DFT results

According to v2-sregTM, La3Au3Al4Ga2 (Cm) has a calculated E_g of 0.0 eV.
According to DFT-LDA, Ca3TeO6 (tricalcium tellurate) (R-3) has a volume per atom of 13 Å3/atom.
At the Stillinger-Weber (force field) level, CdZn5S5Se (P3m1) shows a bulk elastic modulus of 81 GPa.
According to DFT (PBEsol), NbFe2 (Fd-3m) (spins alternating (001) planes) has a net spin moment of 0.0 μB/atom.
According to DFT (PBEsol), Cm3CdO4 (R-3m) has a largest on-site spin moment of 6.244 μ_B.
At the r2SCANh level, SnGe4S3Te2 (I4mm) shows a calculated smallest direct gap of 0.647 eV.
According to DFT-LDA, Bi2YS4I (C2/m) (remark: doubtful) has a hole effective mass (harmonic mean over directions) of 0.421 mₑ.
According to r2SCAN+D3(BJ), RbVOI4 (C2/m) has a mass density of 4.794 g cm⁻³, an average nearest-neighbor distance ⟨d_NN⟩ of 2.629 Å, a lattice parameter along the a axis of 15.12 Å, a cell parameter along the b axis of 3.596 Å, a lattice parameter c of 8.804 Å and a conventional unit cell angle β of 107.2 deg.
According to HSEsol+SOC, Lu5Ru4In (P4/mmm) has a DOS near E_F (about ±0.2 eV) of 0.425 states/eV per atom.
At the vdW-DF3-opt2 level, Ta2MoS4Se2 (P3m1) shows a formation energy from the elements of -1.0 eV/atom.
According to r2SCAN meta-GGA, YLuAu6 (Pmm2) (-0.75% uniaxial strain along [001]) has a longest Y–neighbour distance in the first coordination sphere of 3.080 Å and a mean transverse strain ε_trans of 0.327 %.
At the evGW0@r2SCAN level, wolframite-type nickel(II) molybdate shows a calculated E_g of 3.2 eV. Experimentally, it has a band gap of 1.7 eV (polycrystal, 295 K, optical reflectance edge).